First-principles data

Measurements on unstrained Li3N (P6/mmm) find a static permittivity of 6 (along c, infrared reflectivity). GGA-PBE predicts that alpha-Li<sub>3</sub>N (biaxially strained by +2% in the (0001) plane, cell otherwise fixed) (remark: doubtful) has a total (electronic + ionic) dielectric constant of 11.9.
MACE-MPA-0 (machine-learned potential) gives tetragonal Zn<sub>2</sub>HfZrO<sub>6</sub> (space group P4/mmm, #123) an atomic volume of 13.9 Å^3/atom.
GGA-PBEsol gives h-MgO a lowest optical phonon frequency at Γ (imaginary shown as negative) of 288.6 1/cm.
GGA-PBEsol predicts that rhombohedral Hg<sub>2</sub>SSe (space group R3m, #160) (remark: without LO-TO splitting) has a highest Γ-point phonon frequency of 244 1/cm.
r2SCAN+SOC gives orthorhombic NbMoPt<sub>2</sub> (space group Pmm2, #25) an average DOS within approximately ±0.2 eV of the Fermi level of 0.489 states/eV per atom and an average Fermi velocity of 5.260 10⁵ m/s.
PBE+D3 gives monoclinic BiSb (space group P2<sub>1</sub>/m, #11) (uniaxially strained by -3% along [001]) a σ (uniaxial, tension positive) of -2.843 GPa.
GGA-PBEsol predicts that LiSnH3 (space group P4mm) has a ΔE<sub>f</sub> of 0.18 eV per atom.
GGA-PBE gives tetragonal CoFePtNi<sub>9</sub> (space group P4mm, #99) an atomic volume of 11.4 Å^3/atom.
PET-MAD-S 1.6 (machine-learned potential) predicts that rhombohedral MgSiAs<sub>2</sub> (space group R-3m, #166) has a lowest optical phonon frequency at Γ (imaginary shown as negative) of 119.5 1/cm.
HSE06@PBE predicts that trigonal MgCdZn<sub>2</sub>S<sub>4</sub> (space group P3m1, #156) (P3m1 ordering, 20% unlike pairs) has a calculated E<sub>g</sub> of 2.82 eV.
GGA-PBE gives monoclinic Na<sub>2</sub>CoSiO<sub>4</sub> (space group C2/m, #12) an average distance from the Si site to its 6 nearest neighbors of 1.856 angstrom.
GGA-PBEsol predicts that Sr2Cu3InO7 (space group Pmmm) (+2% uniaxial strain along [001], other dimensions held) has a calculated E<sub>g</sub> of 0.00 eV.
GGA-PBE gives monoclinic HfZr<sub>2</sub>CN<sub>2</sub> (space group C2, #5) (uniaxially strained by +1.2% along [010]) a unit cell dimension a of 5.635 angstrom, a unit-cell parameter b of 9.916 angstrom, a length of lattice vector c of 5.636 angstrom, a ρ of 8.967 g/cm3, a ⟨d<sub>NN</sub>⟩ of 2.287 angstrom and a minimum first-shell coordination distance d<sub>min</sub> of N of 2.273 angstrom.
r²SCAN predicts that cubic Ba<sub>2</sub>ZrFeO<sub>6</sub> (space group Fm-3m, #225) (at p = 6 GPa) (remark: doubtful: the run may have ended in a false, metastable or unconverged electronic or spin state) has an average DOS within approximately ±0.2 eV of the Fermi level of 0.394 states/eV per atom, a spin polarization ratio near the Fermi energy of -99.88 % and a largest single-site spin moment (m<sub>max</sub>) of 1.747 Bohr magnetons.
r²SCAN gives monoclinic NiSeO<sub>3</sub>F (space group P2<sub>1</sub>/c, #14) a total magnetic moment per atom of 0.17 μB/atom.
GGA-PBEsol gives trigonal TaNbC<sub>2</sub> (space group P-3m1, #164) a lowest optical phonon frequency at Γ (imaginary shown as negative) of 81.83 1/cm.